Calculated properties

formula; space group; theory; remark; formation energy [eV per atom]; experimental value
rutile CrO2; P4_2/mnm, tetragonal; HSEsol; -; -2.00; formation enthalpy -598 kJ/mol (298 K)
CsSCN; Pnma, orthorhombic; BLYP; it relaxed far from the starting structure; -0.52; formation enthalpy -50 kcal/mol (298 K, thiocyanate)
chalcopyrite GaCuS2; I-42d, tetragonal; PBEsol; -; -0.61; -
B1 SrO; -; r²SCAN; -; -2.98; formation enthalpy -592 kJ/mol (NaCl type, 298 K)
CuSiO3·H2O; R-3, rhombohedral; PBEsol; -; -1.59; formation enthalpy -324.8 kcal/mol for CuSiO3(H2O) (dioptase)
OsSb2; Pnnm; SCAN; -; -0.04; formation enthalpy -22.2 kJ/mol (powder, high-temperature direct synthesis calorimetry)
α-Bi2O5Se; Aem2, orthorhombic; PBE+D3; -; -1.18; formation enthalpy -959.49 kJ/mol (298.15 K, solution reaction calorimetry)
jeppeite (Ti6K2O13); -; LDA; -; -3.27; -
AlB2-type YB2; -; LDA; -; -0.64; -
Sr3Cu2Sc2O5S2; I4/mmm; r2SCAN+D3; -; -2.70; -
BiCuOSe; P4/nmm; r2SCAN+rVV10, corrected for spin-orbit coupling; -; -0.66; -
hexagonal GaS; -; r²SCAN; -; -0.78; formation enthalpy -210 kJ/mol (298 K, thermochemical tables)
V3LiO8; P2_1/m, monoclinic; rVV10; -; -2.48; -
rocksalt YbS; Fm-3m, cubic; optB86b-vdW; -; -2.26; formation enthalpy -97.9 kcal/mol (298 K)
Nb2K4S11; Pca2_1, orthorhombic; r²SCAN; -; -1.08; -
LaVO4; P21/c; r²SCAN; -; -3.28; -
SnCdNa2S4; C2, monoclinic; PBE; -; -0.81; -
InPS4; I-4, tetragonal; B3LYP; -; -0.45; -
FeCuSe2; P-42m, tetragonal; PBEsol; -; -0.24; -
ferroelectric LiNbO3; R3c; vdW-DF3-opt2; -; -2.76; formation enthalpy -1365.2 kJ/mol (hexagonal, 298 K)
GaCr2C; P6_3/mmc, hexagonal; vdW-DF2; -; 0.04; -
orthorhombic PtGe; -; PBE+D3; -; -0.49; formation enthalpy -90.79 kJ/mol (direct synthesis calorimetry)
cubic BSb; -; rev-vdW-DF2; -; 0.37; -
post-perovskite IrCaO3; -; r2SCAN+rVV10; -; -1.95; -
Ta2Mn3O8; I4_1/a, tetragonal; PBE0; -; -2.53; -
FeSb2O4; P4_2/mbc, tetragonal; vdW-DF3-opt2; -; -1.30; -
MoCdTeO6; P-42_1m, tetragonal; optB88-vdW; -; -1.69; -
Heusler VRu2Si; -; vdW-DF-cx; -; -0.57; -
orthorhombic GeSe; -; PBE; -; -0.22; formation enthalpy -50.3 kJ/mol (298.15 K)
UN; Fm-3m; PBE+D3; -; -1.31; formation enthalpy -294.6 kJ/mol (298 K)
c-Hf3N4; -; r2SCAN, corrected for spin-orbit coupling; -; -1.78; -
ScSI; Pmmn, orthorhombic; HSE06+D3; it relaxed far from the starting structure; -1.87; -